First-principles data

monoclinic sodium palladium oxide (Na₂PdO₃) (space group C2/m) was studied in DFT-PBEsol, where its unit-cell parameter a equals 5.380 angstrom, its unit cell dimension b equals 9.320 angstrom, its lattice parameter c equals 5.600 angstrom, its calculated density equals 5.013 g/cc, its mean nearest-neighbor separation equals 2.113 angstrom and its β (conventional cell) equals 109.0 deg. In experiments on Na2PdO3 (hexagonal, α-NaFeO2 type, R-3m), the density is 4.92 g/cm³ (X-ray density, X-ray diffraction).
Within hybrid DFT (HSE06), CrGeF4 (space group C2/c) (at 3 GPa) is found to have an average volume per atom of 13.6 Å^3/atom.
monoclinic C₂₂H₁₈N₂O₂S₄ (space group P2₁/c) (pressure: 2 GPa) was studied in PBEsol+D3(BJ), where its computed energy gap equals 1.16 eV.
Within HSE06+D3, orthorhombic O2 S1 (space group Aea2) (pressure: 2 GPa) is found to have a unit-cell parameter a of 5.803 angstrom, a unit cell dimension b of 5.673 angstrom, a lattice parameter c of 5.843 angstrom, a calculated density of 2.212 g/cc, a mean nearest-neighbor separation of 1.423 angstrom and a d_min(S–first shell) of 1.423 angstrom. Experiment gives O2 S1 (Aea2) a = 6.07, b = 5.94, c = 6.14 Å (143 K, diffraction, on the paper's own axes). Experiment gives O2 S1 (phase not stated) at ambient pressure a density of 1.928 g/cm³ (82 K).